Q: What does SevenNet-l3i5 (machine-learned potential) give for AgCu₂ZrSe₄ (I4̄2m)?
A: The bulk modulus B_0 is 52 GPa.

Q: What does PBEsol give for CsCoCl3 (P63/mmc) (+1.5% biaxial strain in the (0001) plane)?
A: The net magnetic moment μ is 0.60 μ_B/atom.

Task: estimate the r2SCAN+D3(BJ) result for ZrSe₃ (Cmcm) (under 2 GPa).
Answer: V/N 23.2 Å³/atom
As measured, ZrSe3 (P21/m) at ambient pressure has a volume of 23.74 Å³/atom (diffraction).

Task: estimate the MACE-MPA-0 (machine-learned potential) result for TaPt₂Al₅ (I4/mmm).
Answer: elastic modulus C44 67.12 GPa, Poisson's ratio ν_H in the Hill approximation 0.309, longitudinal wave velocity of the polycrystalline aggregate 4.911 km/s, transverse acoustic velocity v_T in polycrystalline form 2.581 km/s and Θ_D (elastic) 345.8 K

Task: estimate the PET-OMat-S (machine-learned potential) result for Pt₅Ru₂Al₇ (Cmmm) (remark: without LO-TO splitting).
Answer: highest-frequency Γ mode without LO–TO splitting 320 cm^-1

Task: estimate the r2SCAN result for PtRhNiAl3 (P4mm) (-1.2% uniaxial strain along [110]).
Answer: lattice parameter a 2.916 Å, unit-cell parameter c 9.243 Å, theoretical density 9.249 g/cm^3, average nearest-neighbour interatomic distance 2.534 Å, shortest Pt–neighbor distance in the first coordination shell 2.641 Å and distance from Pt to its farthest first-shell neighbor 3.179 Å

Task: estimate the optB88-vdW result for bcc Nb (+1.6% (110) biaxial strain, out-of-plane dimension fixed).
Answer: density of states N(E) averaged over approximately E_F ± 0.2 eV 1.676 states/eV per atom, mean Fermi velocity ⟨v_F⟩ 5.199 10⁵ m/s, elastic strain energy 9.953 meV per atom and average in-plane stress (σ_xx + σ_yy)/2 (tensile > 0) 5.365 GPa

Q: What does LDA give for HfPdNiAl (F4̄3m)?
A: The ΔE_f is -0.73 eV/atom.

Task: estimate the HSE06 result for coesite (SiO₂) (+1% (100) biaxial strain).
Answer: strong-absorption edge at α = 10 × 10⁴ cm⁻¹ 9.321 eV, power reflection coefficient at 589 nm 4.567 %, index of refraction at 589 nm 1.544, extinction coefficient k at 589 nm 0.000, index of refraction at 193 nm 1.644 and extinction coefficient k at 193 nm 0.000
In the lab, unstrained SiO2 (coesite, C2/c) shows a refractive index of 1.595 (at 589 nm, mean index, natural mineral).

Q: What does PBEsol give for Hf₂NbGeO₈ (Cmmm) (remark: doubtful: a missing or small moment may come from starting with too little spin, or none)?
A: The density of states N(E) averaged over approximately E_F ± 0.4 eV is 0.122 states/eV per atom.

Task: estimate the SevenNet-l3i5 (machine-learned potential) result for TlYbF₃ (Pm3̄m).
Answer: V/N 17.7 Å³/atom

Task: estimate the rev-vdW-DF2 result for NbWAl₆ (C2/m).
Answer: density of states N(E) averaged over approximately E_F ± 0.2 eV 0.429 states/eV per atom

Q: What does r2SCAN give for AuCu (Pm-3m) (-2.4% biaxial strain in the (001) plane)?
A: The density of states N(E) averaged over approximately E_F ± 0.2 eV is 0.289 states/eV per atom, the mean Fermi velocity ⟨v_F⟩ is 11.06 10⁵ m/s and the average in-plane stress (σ_xx + σ_yy)/2 (tensile > 0) is 0.793 GPa.

Q: What does PET-OMat-S+D3(BJ) (machine-learned potential) give for SeO2 (P42/mbc)?
A: The V/N is 15.1 Å³/atom.
Measurements on it find a volume of 14.65 Å³/atom (173 K, diffraction).

Q: What does MS1 give for SrIn₂SnO₆ (R3̄) (-0.5% (0001) biaxial strain)?
A: The calculated minimum direct energy gap is 2.893 eV.

Q: What does rev-vdW-DF2 give for Zr₄SnS₁₀ (C2/m)?
A: The ΔE_f is -1.45 eV/atom.

Q: What does PET-OMAD-S (machine-learned potential) give for Ti₂RuRh₅ (I4/mmm)?
A: The G_VRH is 127.3 GPa, the isotropic Young's modulus in the Voigt–Reuss–Hill (VRH) scheme is 324.2 GPa, the elastic modulus C11 is 439.8 GPa, the elastic modulus C12 is 94.57 GPa, the elastic modulus C13 is 180.2 GPa and the elastic modulus C33 is 354.1 GPa.

Task: estimate the TPSS result for cubic perovskite BaTiO₃.
Answer: calculated minimum direct energy gap 2.125 eV
Measurements on it find a band gap of 3.41 eV (thermal gap from high-temperature equilibrium conductivity (above 600 C), conductivity minimum vs PO2).

Task: estimate the HSE06 result for ordered In₀.₂Al₀.₈P₀.₂Sb₀.₈ (R3m) (fixed GaAl₄PSb₄ cell).
Answer: calculated minimum direct energy gap 0.370 eV

Task: estimate the PBEsol result for MgMnSe₂ (P4̄m2).
Answer: bulk modulus B_0 52 GPa

Q: What does HSE06+D3 give for N (R3̄c) (remark: doubtful: two programs disagree under rev-vdW-DF2)?
A: The V/N is 21.0 Å³/atom.

Task: estimate the HSE06 result for TlVF8 (Amm2) (+1% uniaxial strain along [001]).
Answer: distance from V to its farthest first-shell neighbor 1.954 Å and average transverse strain -0.385 %

Q: What does GFN1-xTB (tight binding) give for tetradymite-type Bi₂Se₂Te?
A: The V/N is 27.3 Å³/atom.
When it is measured, the volume is 29.43 Å³/atom (diffraction).

Task: estimate the GLLB-SC result for CaPb₄Te₂Se₃ (Cm).
Answer: calculated energy band gap 1.79 eV